Simulation summary

ordered Mg0.5Zn0.5O [P3m1, #156], neutral vacancy on the Zn sublattice (V_Zn) (site 1 of 2), 32-atom cell | PBE | total spin magnetic moment of the cell 1.969 μB | largest single-site spin moment (m_max) 0.368 μB
rock-salt strontia, (110) slab, 7.2 Å film | LDA | theoretical E_gap 1.9 eV; vs measured: bulk SrO (Fm-3m): band gap = 6.0 eV
γ′-Co3Ti | MEAM (force field) | volume per atom 12 Å^3/atom; vs measured: volume = 11.38 Å³/atom (diffraction)
Zr3PbO4F6 [Fm-3m, #225], neutral vacancy on the Zr sublattice (V_Zr), 28-atom cell | PBEsol | mean radial displacement of the defect's first coordination shell (positive outward) 0.143 Å | max. displacement of host atoms 0.747 Å
cesium triiodide [Pnma, #62], (010) slab, 10.2 Å film | HSE06 | theoretical E_gap 2.6 eV; vs measured: bulk CsI3 (Pnma): band gap = 1.79 eV (single crystal)
GaAl2In3As3Sb3 [Cm, #8] | PBE+D3 | formation enthalpy -0.2 eV/atom
TaTiO4 [I41md, #109] | HSE06 | magnetic moment 0.2 Bohr magnetons per atom
ordered MoS1.5Se0.5 [C2/m, #12], two-dimensional (2D) nanosheet, 2 layers | PBE+D3(BJ) | harmonic mean of the directional hole effective masses 0.904 mₑ
ordered Si0.75Ge0.25O2 [C2, #5] | PBEsol | effective mass of electrons 0.59 mₑ
Ga2CuLiSe4 [I-4, #82], Sn replacing Ga (Sn_Ga) (site 2 of 2), 1 in 8 | r²SCAN | theoretical width of the largest electronic gap close to E_F 0.644 eV | theoretical energy of the lowest unoccupied state relative to the highest occupied state 0.000 eV
zirconium nitride chloride, two-dimensional (2D) nanosheet | PBE0@PBE | electron affinity 3.8 eV
ordered Cd0.5Hg0.5I2 [P-4m2, #115], Te replacing I (Te_I) (next to 2 Cd), 12.5% Te | PBE+D3 (remark: doubtful) | total spin magnetic moment of the cell 1 μB | largest single-site spin moment (m_max) 0.841 μB
HfSeTe [P3m1], sheet, 2 layers | rev-vdW-DF2 | cleavage energy 0.4 J m⁻²
4H-elemental silver [P63/mmc, #194], (0001) slab, 11.7 Å film | PBEsol (remark: doubtful: the k-mesh, or the interpolation on it, may be too coarse) | work function 4.6 eV; vs measured: Ag (phase not stated): work function = 4.3 eV (in vacuum)
nitratine (sodium nitrate), Ca replacing Na (Ca_Na), 1 in 8 | PET-OMat-S (machine-learned potential) | energy of substitution -1.9 eV
CSi3 [C2/m, #12] | r²SCAN | electronic density of states near the Fermi level (within about 0.4 eV) 0.115 states/eV per atom